Calculated properties

Q: What does rVV10 give for Mg3La3AlGa2Si3 [C2]?
A: The D(E) averaged from about 0.4 eV below to about 0.4 eV above E_F is 0.400 states/eV per atom.

Task: estimate the r2SCAN+D3(BJ) result for Ga3TeSe2 [Cm] (-1% biaxial strain in the (001) plane).
Answer: maximum first-shell bond length around tellurium 2.654 Å and ε_⊥ (normal to the (001) plane) 0.315 %

Task: estimate the EAM (force field) result for AgPd2W [P4/mmm, No. 123].
Answer: lowest optical-branch frequency at the BZ center (negative for an imaginary mode) 70.03 cm-1

Task: estimate the DFT-LDA result for ordered Sr0.5Ca0.5Cl [R-3m, No. 166].
Answer: lowest optical-branch frequency at the BZ center (negative for an imaginary mode) 51.48 cm-1

Q: What does GGA-PBEsol give for Hf2MoNi [P4/mmm] (on the lattice of Hf2MoPd) (remark: doubtful: differences from other cells or methods may come from unequal k-meshes, smearings or other settings; without LO-TO splitting)?
A: The highest optical phonon frequency at Γ is 186 cm-1.

When Na2O (Fm-3m) is measured, the volume is 14.25 Å³/atom (diffraction).
Q: What does PET-OMAD-S (machine-learned potential) give for sodium oxide (Na2O) [Fm-3m, No. 225]?
A: The mean atomic volume is 14.2 A^3/atom.

As measured, TaNO (P21/c) has a = 4.968, b = 5.037, c = 5.185 Å (powder, on the paper's own axes).
Q: What does r²SCAN give for beta-TaNO [P21/c] (+0.8% biaxial strain in the (010) plane)?
A: The unit-cell edge length a is 5.012 Å, the b-axis lattice constant is 5.007 Å, the lattice constant c is 5.228 Å, the ρ is 10.83 g/cm³, the average nearest-neighbour interatomic distance is 2.022 Å and the minimum distance from O to its nearest neighbors is 2.006 Å.

Q: What does WC give for PbSrSO6 [P312, No. 149]?
A: The lowest optical-branch frequency at the BZ center (negative for an imaginary mode) is 64.43 cm-1.

Task: estimate the r²SCAN result for PdSr2Se [R-3m, No. 166].
Answer: mean atomic volume 30.5 A^3/atom

Q: What does AM05 give for HfGeS4 [I4_1/a, No. 88] (remark: doubtful: it includes the strain energy of another functional's geometry)?
A: The ΔH_f is -0.74 eV/atom.

Q: What does GGA-PBEsol give for Cu6As2O6SeS [R3]?
A: The mean atomic volume is 17.4 A^3/atom.

Q: What does GGA-PBEsol give for Cs2SI3ClBr2 [Fmm2, No. 42] (remark: doubtful)?
A: The average ε_∞ is 6.004 and the n_avg (long-wavelength limit, mean over directions) is 2.450.

As measured, Ga0.25Al0.75N (alloy, wurtzite, P63mc) has a band gap of 5.25 eV (film, 300 K, deep-UV photoluminescence).
Task: estimate the HSE result for ordered Ga0.25Al0.75N [R3m, No. 160] (at 8 GPa).
Answer: computed smallest valence-to-conduction band gap at the same k-point 4.763 eV

Task: estimate the N12 result for Cu3GeN [Pm-3m, No. 221].
Answer: lowest optical-branch frequency at the BZ center (negative for an imaginary mode) -37.27 cm-1

Task: estimate the PET-OMAD-S (machine-learned potential) result for tetragonal tin monophosphide.
Answer: incompressibility 57 GPa

Task: estimate the HISS+SOC result for AgLaCaSeTe2 [Cmcm, No. 63].
Answer: electron effective mass 0.64 m_e

Task: estimate the MVS result for TiSi5C6 [P3m1].
Answer: hole effective mass m_h* harmonically averaged over directions 0.849 m_e

Experiment gives Ge2N2O (Cmc21) a volume of 13.68 Å³/atom (diffraction).
Q: What does r²SCAN give for Ge2N2O [Cmc2_1, No. 36]?
A: The mean atomic volume is 13.8 A^3/atom.

Task: estimate the r²SCAN result for SnRh2Ba [R-3m, No. 166] (+0.75% uniaxial strain along [0001]).
Answer: unit-cell edge length a 4.571 Å, lattice constant c 16.90 Å, ρ 7.524 g/cm³, average nearest-neighbour interatomic distance 2.792 Å, minimum distance from Ba to its nearest neighbors 3.177 Å and maximum first-shell bond length around barium 3.177 Å

Q: What does r2SCAN+D3(BJ)-ATM+SOC give for Fr2RbK3H6 [Cm]?
A: The mean atomic volume is 26.4 A^3/atom.

As measured, unstrained CdS (phase not stated) has a band gap of 2.4 eV (bulk crystal).
Q: What does PBE0 give for rock-salt cadmium sulfide [Fm-3m, No. 225] (+1% uniaxial strain along [111], other dimensions held)?
A: The computed band gap E_g is 1.48 eV.

Q: What does r2SCAN+SOC give for AlWMoTi3 [I4/mmm, No. 139]?
A: The ΔH_f is -0.19 eV/atom.

Task: estimate the HSE result for ZnV2N [P6_3/mmc, No. 194] (on the lattice of Ti2ZnN).
Answer: computed band gap E_g 0.00 eV

In the lab, SnAu (P63/mmc) shows a resistivity of 11.1 μΩ cm (298 K).
Task: estimate the GGA-PBEsol result for NiAs-type SnAu.
Answer: ρ_ph(300 K) in the ab plane 9.821 μΩ cm, phonon-induced electrical resistivity in the c direction at room temperature 13.70 μΩ cm, EPC constant λ 0.486 and electronic mean free path at room temperature 10.55 nm

Q: What does HSEsol give for La2ScAg3 [P4/mmm] (remark: without LO-TO splitting)?
A: The highest optical phonon frequency at Γ is 180 cm-1.

Q: What does PBEsol+U give for HfZn2O4 [Imma, No. 74]?
A: The electron effective mass is 0.30 m_e.

Task: estimate the r²SCAN result for Ga2GeSe [I-42d, No. 122] (at 8 GPa).
Answer: computed band gap E_g 1.49 eV

Task: estimate the GGA-PBEsol result for chalcopyrite cadmium tin arsenide (+3% uniaxial strain along [110]).
Answer: lowest optical-branch frequency at the BZ center (negative for an imaginary mode) 40.89 cm-1

Task: estimate the SCAN result for ZnCuSr2 [Amm2, No. 38] (remark: doubtful: it includes the strain energy of another functional's geometry).
Answer: ΔH_f -0.15 eV/atom

Q: What does HSE03 give for Co2PdSn4 [R-3m] (+2.25% biaxial strain in the (0001) plane)?
A: The D(E) averaged from about 0.2 eV below to about 0.2 eV above E_F is 0.476 states/eV per atom, the E_strained − E_unstrained is 11.01 meV per atom and the mean in-plane normal stress in the tension-positive convention is 3.944 GPa.

Q: What does HISS give for PtSnGe [F-43m, No. 216] (on the lattice of SnCoGe)?
A: The computed band gap E_g is 0.00 eV.

Task: estimate the GGA-PBEsol result for SnCuTi2 [P4/mmm, No. 123] (remark: without LO-TO splitting).
Answer: highest optical phonon frequency at Γ 305 cm-1